First-principles data

Lu2Ru in I4/mmm
functional: GGA-PBEsol
heat of formation: -0.36 eV per atom

PbLuCuSe2S in Pnma
functional: r²SCAN
calculated bandgap: 1.76 eV

LaAcI2 in P-3m1
functional: GGA-PBEsol
phonon-limited resistivity along the most conductive direction at 300 K: 18.11 uOhm cm
ρ_max/ρ_min over crystal directions: 6.47
line resistivity at 8 nm linewidth and 300 K (square cross-section): 37.4 uOhm cm

Ba2ZrPoO6 in R-3
functional: r²SCAN
density ρ: 7.01 g/cm3
formation energy ΔEcp relative to the most competing phases: 10 meV atom⁻¹
cohesive energy of the solid: 5.66 eV per atom

NaBeH3 perovskite
functional: r²SCAN
heat of formation: -0.12 eV per atom

scheelite-type lead tungstate in I41/a
functional: evGW0 from PBE
lowest direct quasiparticle bandgap at the evGW₀ level: 5.21 eV
lab value: band gap = 3.9 eV (scheelite)

AcC2 in I4/mmm
functional: GGA-PBEsol
superconducting coherence length in the clean limit: 1224 nm
λ × mean-squared phonon energy: 791 meV²
clean-limit London penetration depth: 41 nm
logarithmic average phonon frequency ω_log: 19.7 meV

YIr in Pnma
functional: r²SCAN
density ρ: 10.68 g/cm3
formation energy ΔEcp relative to the most competing phases: 75 meV atom⁻¹
cohesive energy of the solid: 6.41 eV per atom
Fermi-level density of states: 0.24 per eV per atom

LiNi3N in Cmcm
functional: r²SCAN
heat of formation: -0.01 eV per atom

Na7Pd3As2 in P-3m1
functional: r²SCAN
solar-weighted absorptance of a planar surface: 49 %
−ε1/ε2 at 633 nm: 0.46
reflectance at 633 nm: 51 %
visible light transmission (VLT) at 10 nm film thickness: 52 %
absolute reflectance anisotropy between polarizations at 633 nm: 20 points
ωp,mid/ωp,max (principal values): 1

K2Na3InO4 in Pnnm
functional: r²SCAN
heat of formation: -1.55 eV per atom

SbAsTe3 in P-3m1
functional: HSE
calculated direct band gap: 0.59 eV

SrZn2As2 in P-3m1
functional: r²SCAN
heat of formation: -0.81 eV per atom

CdI2 in Pmma
functional: r²SCAN
electron effective mass: 0.52 mₑ

Sr3Ag2Te2 in R-3m
functional: r²SCAN
total magnetic moment per atom: 0.00 μB/atom

Li2B2S5 in Cmcm
functional: r²SCAN
proportion of κL due to wave-like phonon tunnelling at 300 K (Boltzmann equation, r2SCAN): 9 %
r2SCAN anisotropy ratio (max/min) of the lattice thermal conductivity κL at 300 K: 1.4
minimum over directions of the r2SCAN lattice thermal conductivity (LTC) at 300 K: 1.75 W/m·K
average frequency-normalised phonon broadening at 300 K at the r2SCAN level: 3.0 %
r2SCAN Boltzmann-transport lattice thermal conductivity κl along the best-conducting direction at 300 K: 2.54 W/m·K
phonon mean free path at which the normalized cumulative κL reaches 0.5 (BTE with r2SCAN, T = 300 K): 19.7 nm

barium hexafluoroplatinate (BaPtF6) in R-3, temperature: 300
functional: r²SCAN
r2SCAN Boltzmann-transport lattice thermal conductivity κl along the best-conducting direction at 300 K: 3.81 W/m·K
minimum over directions of the r2SCAN lattice thermal conductivity (LTC) at 300 K: 2.08 W/m·K
r2SCAN anisotropy ratio (max/min) of the lattice thermal conductivity κL at 300 K: 1.8
Tr(κL)/3 of the isotopically pure material at 300 K (BTE, r2SCAN functional): 2.66 W/m·K
average frequency-normalised phonon broadening at 300 K at the r2SCAN level: 2.8 %
proportion of κL due to wave-like phonon tunnelling at 300 K (Boltzmann equation, r2SCAN): 6 %

La2NiPt in Amm2
functional: PBEsol with the coupling to phonons
electronic heat capacity coefficient γel: 10.44 mJ/(mol K²)

ThSbTe in P4/nmm
functional: PBEsol, quasi-harmonic to first order
average linear thermal expansion coefficient at 300 K (PBEsol): 10.2 ppm/°C
DFT-PBEsol average linear TEC in the range 300–1000 K: 10.4 ppm/°C
PBEsol Grüneisen parameter γ at 300 K: 1.67
PBEsol temperature derivative of pressure at constant volume at 300 K: 2.37 MPa/K

copper(I) iodide-V
functional: r2SCAN+D4
total magnetic moment per atom: 0.00 μB/atom

RuBe2 in P-62m
functional: r²SCAN
heat of formation: 0.02 eV per atom

HgPd2Pt2S5 in C2/c
functional: r2SCAN+rVV10
V/N: 19.3 Å^3/atom

HgInGaSe2 in Pmn21
functional: HSE
calculated direct band gap: 1.45 eV

CuAl4 in P4/mcc
functional: GGA-PBE
V/N: 16.4 Å^3/atom

TlI3 in C2/m
functional: r²SCAN
remark: without LO-TO splitting
highest phonon wavenumber at q = 0 (without LO–TO splitting): 120 1/cm

Li3Mg2Pd3Ge3 in P3m1
functional: r²SCAN
V/N: 15.4 Å^3/atom

YTl3O in P4/nmm
functional: r2SCAN+rVV10
total magnetic moment per atom: 0.00 μB/atom

cobalt triphosphide (CoP3) in Im-3
functional: r²SCAN
V/N: 14.2 Å^3/atom
lab value: volume = 14.33 Å³/atom (diffraction)

K2NiF4-type CaNdAlO4 in I4mm
functional: r²SCAN
heat of formation: -3.48 eV per atom

LiCu5Al3 in P-62m
functional: r²SCAN
density ρ: 5.96 g/cm3
cohesive energy of the solid: 3.70 eV per atom
Fermi-level density of states: 0.202 per eV per atom

Pm2GeBr2 in R-3m
functional: optB86b-vdW
heat of formation: -1.50 eV per atom

SrZnAsP in Imm2
functional: r²SCAN
calculated direct band gap: 0.18 eV